hybrid DFT (HSE06) gives VIrPb (space group F-43m) a computed E$_{g}$ of 1.32 eV.
hybrid DFT (HSE06) predicts that Y4In3GaSe2 (space group Pm) (+1.6% uniaxial strain along [010]) has a volume per atom of 25.1 Å3/atom.
SCAN+rVV10 predicts that Al$_{2}$AgBaSi (space group Imm2, No. 44) (remark: doubtful: it includes the strain energy of another functional's geometry) has an E$_{f}$ of -0.33 eV atom⁻¹.
N12-SX predicts that BaSr3O4 (space group Pm-3m) (at 4 GPa) has a computed smallest valence-to-conduction band gap at the same k-point of 3.895 eV.
DFT-LDA gives CsIrS2 (space group R3m) a volume per atom of 21.1 Å3/atom.
DFT (PBEsol) gives SnGe$_{2}$SiO$_{8}$ (space group Cmmm, No. 65) a hole effective mass (harmonic mean over directions) of 1.388 m_0, a VRH shear modulus G of 130.0 GPa, a Hill-averaged Young's modulus of 327.9 GPa, a Poisson's ratio ν$_{H}$ in the Hill approximation of 0.261 and an isotropic aggregate V$_{P}$ of 8.175 km s⁻¹.
r²SCAN+D3(BJ)-ATM gives Au$_{2}$SrO$_{2}$ (space group I4$_{1}$/amd, No. 141) a hole effective mass (harmonic mean over directions) of 0.342 m_0 and a Γ-point frequency of the computational cell's topmost phonon branch of 554.8 1/cm.
DFT (PBEsol) gives AuK$_{2}$H (space group R$\bar{3}$m, No. 166) (remark: doubtful) a hole effective mass (harmonic mean over directions) of 1.701 m_0.
DFT (PBEsol) gives BeCdSn2Sb4 (space group I-4) a volume per atom of 30.7 Å3/atom.
hybrid DFT (HSE06) predicts that V$_{2}$Si (space group I4/mcm, No. 140) (on the lattice of Mo2Si) has a minimum optical phonon frequency ω$_{min}$ at the Γ point (imaginary modes negative) of 92.85 1/cm.
DFT (PBEsol) predicts that YSc$_{4}$N$_{5}$ (space group Immm, No. 71) has a ρ of 4.754 g/cc, an average nearest-neighbor distance of 2.238 Å, a length of lattice vector a of 3.215 Å, a b of 4.569 Å, a length of lattice vector c of 16.11 Å and a mean distance d$_{avg}$ of the 6 nearest atoms from the Y site of 2.331 Å.
HLE17 predicts that Sn$_{2}$Be$_{2}$P$_{3}$As (space group C2, No. 5) (+2.4% biaxial strain in the (001) plane) has a computed smallest valence-to-conduction band gap at the same k-point of 1.429 eV.
DFT (r2SCAN) gives wurtzite BeO (-1.5% uniaxial strain along [0001]) a total energy per atom referenced to zero strain of 2.434 meV per atom and a σ (uniaxial, tension positive) of -7.135 GPa.
DFT (r2SCAN) predicts that RhGaS (space group Pmn21) (remark: without LO-TO splitting) has an ω$_{max}$(Γ) of 399 1/cm.
r²SCAN+SOC predicts that VTiTaN$_{3}$ (space group P$\bar{6}$, No. 174) has an E$_{f}$ of -1.33 eV atom⁻¹.
Experimentally, CuPd (Pm-3m) at ambient pressure has a volume of 13.34 Å³/atom (diffraction). MS-B86bl gives B2 CuPd (space group Pm$\bar{3}$m, No. 221) (at 12 GPa) a volume per atom of 12.4 Å3/atom.
HSEsol predicts that CoCuPt8 (space group Cmmm) (remark: doubtful) has a volume per atom of 14.3 Å3/atom.
DFT (r2SCAN) gives Al$_{3}$RhPd$_{2}$ (space group P$\bar{3}$m1, No. 164) a ρ of 7.901 g/cc, an average nearest-neighbor distance of 2.599 Å, a length of lattice vector a of 4.281 Å, a length of lattice vector c of 5.254 Å, an average distance from Rh to its 8 nearest neighbors of 2.617 Å and an average distance from Pd to its 8 nearest neighbors of 2.627 Å.
DFT (PBEsol) predicts that Al$_{4}$FeMn$_{3}$ (space group P4/mmm, No. 123) (+1.5% biaxial strain in the (110) plane) has a minimum optical phonon frequency ω$_{min}$ at the Γ point (imaginary modes negative) of 119.9 1/cm.
DFT (r2SCAN) predicts that Sc$_{5}$LaO$_{9}$ (space group Cm, No. 8) (-1.6% uniaxial strain along [010]) (remark: without LO-TO splitting) has an ω$_{max}$(Γ) of 682 1/cm.
PET-OMat-S (machine-learned potential) gives Mg$_{3}$Cs$_{2}$SiAs$_{4}$ (space group C222, No. 21) an E$_{f}$ of -0.57 eV atom⁻¹.
HISS predicts that Al$_{2}$Mn (space group P6/mmm, No. 191) (remark: not the ground state) has a computed E$_{g}$ of 0.00 eV.
BEEF-vdW predicts that A15 IrV$_{3}$ has a density of electronic states g(E) within roughly 0.2 eV on either side of the Fermi level of 0.677 states/eV per atom.
hybrid DFT (HSE06) gives Cu$_{4}$S$_{3}$O (space group I$\bar{4}$2m, No. 121) (at 7.5 GPa) a volume per atom of 14.8 Å3/atom.